[r²SCAN] orthorhombic RhNb [Pmma, orthorhombic]: net spin moment = 0.00 μB/atom
[r²SCAN] IrPt2B3 [P-3m1]: ΔEf = -0.16 eV per atom
[r2SCAN+rVV10] B2TeO6 [P-3]: net spin moment = 0.00 μB/atom
[r2SCAN+rVV10] double perovskite CuBiCs2Br6: density ρ = 5.14 g cm⁻³, E_hull (compound itself excluded from the hull) = 12 meV atom⁻¹, cohesive energy Ec = 2.98 eV per atom
[r²SCAN] monoclinic AlTcGe [C2/m, monoclinic]: V/N = 14.2 Å3/atom
[r²SCAN] trigonal ScH [P-3m1, trigonal]: electrical resistivity of a square nanowire 8 nm wide at 300 K (r2SCAN) = 34.8 μΩ cm
[HSE] hexagonal PbNaF3 [P63, hexagonal]: computed smallest direct gap = 6.13 eV
[r²SCAN] tetragonal TiSrO3: electron effective mass for density of states calculations = 2.31 m₀, smallest principal value of the conduction-band effective mass tensor = 0.63 m₀, effective electron mass mn* in the direction of largest mass = 0.75 m₀, CB to CB+1 separation ΔE at the CBM k-point = 0.00 eV, hole density-of-states effective mass = 5.38 m₀, mh* along the lightest direction = 1.24 m₀; vs observed: electron mass = 1.5 m_e (single crystal, quantum oscillations)
[r2SCAN+D4] monoclinic AsOBr [P21/c, monoclinic]: computed band gap = 2.26 eV
[HSE] monoclinic Zn12As2S15 [Cm, monoclinic]: computed band gap = 2.39 eV
[r²SCAN] Sc2Hf2O7 [Amm2]: computed Kane energy EP of the lowest direct interband transition = 0.02 eV
[r²SCAN] Fe2Se3 [Cc]: electron effective mass for density of states calculations = 6.479 m₀, smallest principal value of the conduction-band effective mass tensor = 1.655 m₀, effective electron mass mn* in the direction of largest mass = 10.095 m₀, CB to CB+1 separation ΔE at the CBM k-point = 0.36 eV, hole density-of-states effective mass = 2.316 m₀, mh* along the lightest direction = 0.844 m₀